1. monoclinic ordered Hg0.75Zn0.25Se0.5Te0.5 [Cm, no. 8], (010) slab, t_film = 4.4 Å: WC electron affinity χ 3.42 eV
2. cubic indium germanate: SevenNet-0+D3(BJ) (machine-learned potential) atomic volume 10.8 Å3/atom; vs measured: In2Ge2O7 (C2/m): volume 12.54 Å³/atom (diffraction)
3. orthorhombic ordered Sn0.5Ge0.25Si0.25O2 [Cmmm, no. 65], H_i (q = 0) defect, 24 atoms per supercell, pure elements as reference: r2SCAN (remark: doubtful: it includes the strain energy of another functional's geometry) ΔE_f 1.60 eV
4. trigonal CGeSi2 [P3m1, no. 156], B_C defect (site 2 of 2), 25% B-doped: LAK DOS near E_F (about ±0.4 eV) 0.122 states/eV per atom
5. monoclinic GeNiPt7Si7 [Pm, no. 6]: PBE calculated density 11.57 g/cm3, mean NN distance 2.411 Å, lattice parameter a 5.625 Å, lattice parameter b 3.602 Å, unit-cell parameter c 12.00 Å, lattice angle β of the conventional cell 90.08 deg
6. tetragonal Fe4Ni [I4/m, no. 87], (110) slab, t_film = 8.8 Å: PBEsol electron work function 4.16 eV
7. sinoite (disilicon dinitride oxide), Si_i (q = 0) defect, 30 atoms per supercell, pure elements as reference: LDA (remark: doubtful: it includes the strain energy of another functional's geometry) ΔE_f 4.88 eV
8. rock-salt cesium iodide, (001) slab, t_film = 15.6 Å: HSE06+D3(BJ) electron affinity χ 1.31 eV; vs measured: CsI (Pm-3m): electron affinity 0.1 eV
9. InGaSb2 [P3m1]: PBEsol (remark: doubtful: the k-mesh, or the interpolation on it, may be too coarse) polycrystalline shear modulus in the Voigt-Reuss-Hill approximation 23.59 GPa, Hill-averaged Young's modulus 60.41 GPa, C11 78.39 GPa, C12 31.50 GPa, C13 24.07 GPa, C33 97.11 GPa
10. graphite (C) [P63/mmc], neutral C vacancy (site 1 of 2), under +3% of biaxial strain in the (0001) plane, 48-atom cell: rVV10 (remark: doubtful: the cell's symmetry or starting geometry may have kept it from a lower structure) mean radial displacement of the defect's first coordination shell (positive outward) 0.125 Å, greatest distance moved by any host atom 0.125 Å
11. CrSn2, (0001) surface slab, around 7 Å in thickness: PBEsol electron work function 4.21 eV
12. monoclinic AlGa3In2N6 [Cm, no. 8]: GFN1-xTB (tight binding) atomic volume 14.1 Å3/atom
13. ζ′-Au5Sn, Sb_Sn defect, site fraction 1/4: PBE (remark: doubtful: it includes the strain energy of another functional's geometry) substitutional energy 0.39 eV
14. Zn3CS [R32], neutral S vacancy, 30-atom cell, from the pure elements: PET-OMat-S (machine-learned potential) ΔE_f 2.90 eV
15. anatase-type zirconia, (110) slab, t_film = 5.7 Å: PBEsol calculated E_g 3.93 eV; vs measured: bulk ZrO2 (phase not stated): band gap 5.8 eV (indirect)
16. rhombohedral molybdenum disulfide, free-standing 2D crystal, thickness of 3 layers: non-SCC DFTB+LJ (tight binding) calculated E_g 1.87 eV